r2SCAN+D3(BJ)-ATM predicts that Sr2Pt4Si3 (space group I-4m2) has a density of states N(E) averaged over approximately EF ± 0.2 eV of 0.564 states/eV per atom.

PET-OMat-S (machine-learned potential) gives a neutral In vacancy in Pd5CuIn2 (space group Pbam) (32-atom cell, from the pure elements) an energy of formation of 2.86 eV.

DFT-HSE06 gives a chlorine substitutional on selenium (site 2 of 5) in ordered Cd₀.₈₇₅Zn₀.₁₂₅Se₀.₆₂₅Te₀.₃₇₅ (space group Pm) (1 out of 10) a computed widest gap in the density of states around EF of 1.176 eV and a computed electronic gap between occupied and empty levels of 0.000 eV.

BEEF-vdW gives the (110) surface of Ta3Nb4 (space group I4/mmm) (11.6 Å film) (remark: doubtful) a density of states N(E) averaged over approximately EF ± 0.2 eV of 1.472 states/eV per atom.

DFT-PBEsol gives ScVO₄ (scandium vanadate) (space group C2/c) a computed widest gap in the density of states around EF of 2.396 eV and a computed electronic gap between occupied and empty levels of 2.396 eV. Experimentally, ScVO4 (I41/amd) has an optical gap of 3.49 eV (77 K, lowest band of the luminescence excitation spectrum).

r2SCAN+D3(BJ)-ATM predicts that Ti₂SnO₆ (space group P-31m) has a mh* (harmonic average over directions) of 1.358 m_0.

DFT-PBEsol gives Sc₂TiRu₃Si₃ (space group Amm2) a formation energy of -0.94 eV per atom.

MS-PBEl gives CoPtNiSi₆ (space group P3m1) a density of states N(E) averaged over approximately EF ± 0.4 eV of 0.179 states/eV per atom.

DFT-HSE06 predicts that Pd2Au4In3 (space group C2/c) has a density of states N(E) averaged over approximately EF ± 0.4 eV of 0.252 states/eV per atom.

DFT-r2SCAN gives the (010) surface of Ag5SnSe6 (space group C2/m) (17.3 Å film) a density of states N(E) averaged over approximately EF ± 0.2 eV of 0.497 states/eV per atom.

DFT-r2SCAN gives a neutral tellurium self-interstitial in ordered SnS₁.₅Se₀.₂₅Te₀.₂₅ (space group R3m) (24-atom host supercell) a computed electronic gap between occupied and empty levels of 0.000 eV.

DFT-PBEsol predicts that a tin substitutional on phosphorus (site 1 of 2) in CaP (calcium monophosphide) (space group P-62m) (1 out of 18) (remark: doubtful) has an energy of substitution of 2.01 eV.

vdW-DF3-opt1 gives a (100)-oriented surface of LaNiAgSi₂ (space group P4/nmm) (4.2-Å-thick slab) a work function φ of 3.24 eV.

DFT-r2SCAN gives Ti3W2Zn (space group P4/mmm) a density of states N(E) averaged over approximately EF ± 0.2 eV of 1.123 states/eV per atom.

PBEsol+DMFT predicts that a (001)-oriented surface of Cs₂VF₄ (space group I4/mmm) (21.9-Å-thick slab) (remark: not the ground state) has a largest local d moment surviving at long times in the paramagnet of 2.967 μB and a max. d-shell μ_inst of 3.002 μB.

DFT-r2SCAN predicts that ordered Sn₀.₂Ge₀.₈Se₀.₅S₀.₁Te₀.₄ (space group Amm2) has a mh* (harmonic average over directions) of 0.147 m_0.